Simulation summary

monoclinic Mg2Si2AsP3 in C2, no. 5 / DFT-r2SCAN / ρ: 2.64 g/cm³ / E_compound − E_competing phases: 3 meV atom⁻¹ / atomization energy per atom: 3.72 eV atom⁻¹
orthorhombic PbGeS2 in Pmc2_1, no. 26 / r2SCAN+rVV10 / bulk modulus: 42 GPa
monoclinic arsenic pentasulfide (As2S5) in P2_1/c, no. 14 / DFT-r2SCAN / formation energy from the elements: -0.08 eV atom⁻¹ [experimental value: As2S5 (phase not stated): formation enthalpy = -35 kcal/mol (298 K)]
tetragonal MgBeTe2(102) surface in I-42d, no. 122 / DFT-r2SCAN / VBM depth below vacuum: 5.76 eV
tetragonal bismuth oxyselenide (Bi2O2Se) in I4/mmm, no. 139 / DFT-HSE06 / formation energy from the elements: -0.90 eV atom⁻¹ [experimental value: formation enthalpy = -0.907 eV per atom (give or take 0.035, at 298 K, from decomposition pressures)]
orthorhombic gadolinium manganite (GdMnO3) in Pnma, no. 62 / r2SCAN+U / bulk modulus: 165 GPa [experimental value: bulk modulus = 170 GPa (orthorhombic perovskite, powder, synchrotron XRD equation of state)]
orthorhombic CuIn3Sb2Te2 in Fmm2, no. 42 / r2SCANh / calculated E_gap: 0.62 eV
tetragonal CeOs4B4 in P4_2/n, no. 86 / DFT-r2SCAN / phonon mean free path at 50% cumulative lattice thermal conductivity at 300 K (BTE, r2SCAN): 67.7 nm / τ_4ph⁻¹/τ_tot⁻¹ for heat-carrying modes (r2SCAN-BTE, T = 300 K): 3.9 % / r2SCAN isotope effect P = (κ_pure − κ_nat)/κ_nat on the lattice thermal conductivity at 300 K: 2.5 %